Simulation summary

[TM] intermetallic Pd2GaAl2 [P-3m1, #164]: density of states within about 0.2 eV of the Fermi energy = 0.240 states/eV per atom
[GGA-PBEsol] platinum iridium silicide (Pt2IrSi3) [P4/mmm, #123]: density of states within about 0.2 eV of the Fermi energy = 0.458 states/eV per atom
[LAK] ordered GaAs0.25Sb0.75 [P3m1, #156]: density of states within about 0.2 eV of the Fermi energy = 0.018 states/eV per atom
[BEEF-vdW] strontium palladium antimonide (SrPd2Sb) [R-3m, #166]: density of states within about 0.2 eV of the Fermi energy = 0.492 states/eV per atom, mean carrier speed at the Fermi energy = 5.498 10⁵ m/s
[WC] lead silicide (Pb5Si3) [Amm2, #38]: density of states within about 0.2 eV of the Fermi energy = 0.448 states/eV per atom
[r²SCAN+SOC] tungsten ruthenium silicide (WRu5Si4) [P4/mmm, #123] (remark: doubtful): density of states within about 0.2 eV of the Fermi energy = 0.219 states/eV per atom
[r²SCAN] Ti2RhPtGe2 [P-6m2]: density of states within about 0.2 eV of the Fermi energy = 0.613 states/eV per atom, VRH shear modulus G = 60.32 GPa, polycrystalline Young's modulus (Hill) = 163.2 GPa, C11 = 324.1 GPa, C12 = 168.9 GPa, C13 = 114.7 GPa
[GGA-PBEsol] hexagonal MnCoGe [P63/mmc, #194], +1.6% biaxial strain in the (10-10) plane: density of states within about 0.2 eV of the Fermi energy = 0.789 states/eV per atom, spin polarisation near the Fermi level = -8.15 %, max. atomic spin moment m_s = 2.534 μ_B, total energy per atom referenced to zero strain = 6.235 meV atom⁻¹, mean in-plane stress σ_∥ (positive = tensile) = 4.978 GPa; vs expt.: MnCoGe (hexagonal Ni2In-type, P63/mmc): ordered moment = 2.4 μB (for Mn, NMR)